First-principles data

1. L12 PdCu3, under uniaxial strain of +0.75% in the [110] direction: WC (remark: doubtful: the k-mesh, or the interpolation on it, may be too coarse) density of electronic states g(E) within roughly 0.2 eV on either side of the Fermi level 0.371 states/eV per atom, average Fermi velocity 7.007 10⁵ m/s
2. intermetallic Ru2RhAl4 in R-3m: DFT-HSE06 formation energy -0.79 eV atom⁻¹
3. LaPt2Zn2 in I4/mmm: MACE-MPA-0 (machine-learned potential) mean atomic volume 19.8 Å^3/atom
4. NbS2 (niobium sulfide) in Pa-3: DFT (LDA) transverse wave speed cT in a polycrystalline solid 2.451 km s⁻¹, Debye temperature ΘD from the average sound velocity 315.4 K; vs experiment: NbS2 (2H, P63/mmc): Debye temperature = 259 K (calorimetric, heat capacity)
5. NaAuTeSe2 in C2/c: PBEsol+D3 (remark: doubtful: it relaxed to a cell whose proportions differ from the given one's by over 8%) me* 0.22 m_e
6. RbKGeF6 in P312: DFT-HSE06 mean atomic volume 19.7 Å^3/atom
7. intermetallic Hf2MoPt in P4/mmm: DFT-PBEsol mean atomic volume 17.6 Å^3/atom
8. intermetallic CoPd5 in C2/m: EAM (force field) Hill shear modulus 58.09 GPa, Young's modulus E in the Hill approximation 159.1 GPa, νH 0.370, longitudinal wave velocity of the polycrystalline aggregate 4.941 km s⁻¹, transverse wave speed cT in a polycrystalline solid 2.247 km s⁻¹, Debye temperature ΘD from the average sound velocity 311.3 K
9. TiPt2Se6 (titanium platinum selenide) in C2/m: rev-vdW-DF2 (remark: doubtful: the gap is so narrow that the bands may be crossed or inverted) calculated energy band gap 0.10 eV
10. GeClI in Pnma: optB88-vdW calculated direct gap Eg,dir 2.446 eV
11. ZrRh6Al in P4/mmm, -2% biaxial strain in the (001) plane: DFT-r2SCAN density of electronic states g(E) within roughly 0.2 eV on either side of the Fermi level 0.762 states/eV per atom, average in-plane normal stress (+ tensile, − compressive) -6.129 GPa
12. stannite-type Cu2CdGeTe4: DFT-HSE06 (remark: doubtful: it includes the strain energy of another functional's geometry) formation energy -0.30 eV atom⁻¹
13. Ba4CuAuSi6 (barium copper gold silicide) in Fmm2: DFT-PBEsol Debye temperature ΘD from the average sound velocity 311.9 K
14. C3H3BrN2O3 in P2_1/m, biaxially strained by +1% in the (100) plane, cell otherwise fixed: r2SCAN+D3(BJ) me* 4.66 m_e
15. PbZnS2 (lead zinc sulfide) in I-42d: DFT-r2SCAN mean atomic volume 23.6 Å^3/atom
16. CuGaOTe in P4/nmm: BEEF-vdW density of electronic states g(E) within roughly 0.2 eV on either side of the Fermi level 0.516 states/eV per atom
17. Ba4Zn2PNAs2 in Pm, -0.5% biaxial strain parallel to (001): DFT-r2SCAN strain energy Es 0.356 meV/atom, average in-plane normal stress (+ tensile, − compressive) -0.348 GPa
18. double perovskite Sr2YTaO6: DFT-PBEsol me* 0.74 m_e
19. Zr4Te3SeH4I4 in R3m: rVV10 formation energy -0.97 eV atom⁻¹
20. Ba5Sb2OSe in P4/mmm: DFT-r2SCAN mean atomic volume 37.3 Å^3/atom
21. intermetallic Ag3Al5 in Cm, +2% biaxial strain parallel to (001): PET-MAD-S 1.6 (machine-learned potential) strain energy Es 5.071 meV/atom, average in-plane normal stress (+ tensile, − compressive) 2.445 GPa
22. Sr2Ag2MnO2Se2 in I4/mmm: MACE-MPA-0 (machine-learned potential) (remark: without LO-TO splitting) highest optical phonon frequency at Γ 414 cm^-1
23. Mo3RuCN in Imm2, under uniaxial strain of +0.5% in the [100] direction: DFT-r2SCAN maximum first-shell bond length around ruthenium 2.146 Å, average transverse strain -0.136 %
24. SnSTe in P3m1: rVV10 formation energy -0.21 eV atom⁻¹
25. Ba2HfNbO6 in Fm-3m: DFT-PBEsol mean atomic volume 13.9 Å^3/atom
26. CrB-type ScSi in Cmcm, pressure: 8 GPa: DFT-r2SCAN cell parameter a 3.905 Å, cell parameter along the b axis 9.698 Å, lattice parameter c 3.587 Å, crystal density 3.571 g/cc, average nearest-neighbor distance ⟨dNN⟩ 2.546 Å, minimum distance from Sc to its nearest neighbors 2.709 Å; vs experiment: ScSi (Cmcm): a = 3.988, b = 9.882, c = 3.659 Å (powder, experimental cell quoted from ICSD 42946, on the paper's own axes); ScSi (Cmcm) at ambient pressure: density = 3.363 g/cm³ (X-ray)
27. Mo4SiC2P in P-6m2: DFT-PBEsol formation energy -0.24 eV atom⁻¹
28. Zr2SSe3 in Cm: rVV10 (remark: doubtful: it relaxed to a cell whose proportions differ from the given one's by over 8%) formation energy -1.09 eV atom⁻¹
29. ordered La4SbTe2Se0.5S0.5 in C2/m: DFT-r2SCAN bulk modulus B 60 GPa
30. Ga5BP4Sb2 in Pmm2: PET-OMat-S (machine-learned potential) wavenumber of the lowest-lying optical phonon at the Brillouin zone centre (negative if imaginary) 48.32 cm^-1
31. Pb3Si4C3 in R3m: revTPSS (remark: doubtful: it includes the strain energy of another functional's geometry) formation energy 0.75 eV atom⁻¹
32. Ca3YNP2 in Immm, under uniaxial strain of -0.75% in the [001] direction: DFT-PBEsol mean atomic volume 21.6 Å^3/atom